Computed values

hexagonal AgSn (P6$_{3}$/mmc, No. 194)
functional: DFT-PBEsol
volume per atom: 22.5 A^3/atom

3C-silicon carbide, (001) plane strained biaxially by -1%
functional: MACE-MPA-0+D3(BJ) (machine-learned potential)
volume per atom: 10.2 A^3/atom
experimental value: unstrained SiC (F-43m): volume 10.35 Å³/atom (diffraction)

monoclinic CrGa$_{4}$ (C2/m, No. 12)
functional: DFT-PBE
volume per atom: 16.1 A^3/atom

Pb3SSeTe (P3m1)
functional: DFT-PBEsol
volume per atom: 29.0 A^3/atom